First-principles data

Q: What does r2SCAN give for rhombohedral Mg₅Au₆Sn₉ [No. 160]?
A: The mass per unit volume is 8.17 g/cm3, the cohesive energy E_c is 3.26 eV atom⁻¹ and the Fermi-level density of states is 0.321 per eV per atom.

Task: estimate the r²SCANh result for tetragonal Pb₂TiSnO₆ [No. 99].
Answer: computed band gap 3.47 eV

Task: estimate the r²SCAN+U result for monoclinic KCo₄O₅ [No. 12].
Answer: net magnetic moment μ 0.10 μB/atom

Task: estimate the r²SCAN, harmonic result for hexagonal LaPtGe [No. 187].
Answer: frequency of the lowest-lying optic mode at the Brillouin-zone centre (r²SCAN, imaginary taken as negative) 81 1/cm, largest vibrational wavenumber at the Brillouin-zone centre (r2SCAN, LO shift omitted) 203 1/cm, r2SCAN frequency of the softest cell-doubling mode (imaginary shown as negative) 43 1/cm, r2SCAN imaginary soft-mode frequency (most negative value, 0 if none) 0 1/cm, maximum phonon frequency (r2SCAN) 216 1/cm and phonon DOS centroid (r2SCAN) 107 1/cm

Task: estimate the r2SCAN result for tetragonal SrAu₂Ge₂ [No. 139].
Answer: volume per atom 21.4 Å³/atom
As measured, it has a volume of 21.05 Å³/atom (diffraction).

Q: What does r2SCAN give for hexagonal LaCdIn [No. 194]?
A: The shear modulus μ is 35 GPa and the modulus of elasticity is 87 GPa.

Task: estimate the r²SCAN+rVV10 result for orthorhombic U₂NSe₂ [No. 62].
Answer: energy change from FM to the most stable non-FM ordering 34 meV per magnetic atom

Q: What does r2SCAN give for tetragonal HfMn₂Ge₂ [No. 139]?
A: The enthalpy of formation is -0.33 eV atom⁻¹.

Q: What does r²SCAN+rVV10 give for TcCl4 [Cmmm]?
A: The net magnetic moment μ is 0.00 μB/atom.

Q: What does r2SCAN give for alamosite-type PbGeO₃?
A: The enthalpy of formation is -1.64 eV atom⁻¹.

Task: estimate the PBE result for cubic MnIn₃As₄ [No. 215].
Answer: mass per unit volume 5.22 g/cm3, formation energy ΔE_cp relative to the most competing phases 135 meV atom⁻¹, cohesive energy E_c 2.95 eV atom⁻¹ and Fermi-level density of states 0.37 per eV per atom

Task: estimate the r²SCAN+U result for CoMnO2(OH)2 [Fdd2].
Answer: enthalpy of formation -1.43 eV atom⁻¹

Task: estimate the HSE06 result for KCu3S2 [P-3m1].
Answer: computed band gap 2.35 eV
In experiments on KCu3S2 (C2/m), the band gap is 1.46 eV (powder, UV-vis absorption).

Q: What does r²SCAN+D4 give for triclinic SiOCl₂ [No. 2]?
A: The computed lowest direct bandgap is 6.42 eV.

Task: estimate the r2SCAN result for Ca3Mn4Si4 [I4/mmm].
Answer: mass per unit volume 3.54 g/cm3, formation energy ΔE_cp relative to the most competing phases -6 meV atom⁻¹, cohesive energy E_c 3.94 eV atom⁻¹ and Fermi-level density of states 0.18 per eV per atom

Task: estimate the r2SCAN result for wurtzite BeO [No. 186].
Answer: bulk modulus B 225 GPa, shear modulus μ 167 GPa and modulus of elasticity 402 GPa
Experiment gives it a bulk modulus of 228 GPa, a shear modulus of 161.8 GPa (polycrystal, 298 K) and a Young's modulus of 386 GPa (hexagonal, 293 K).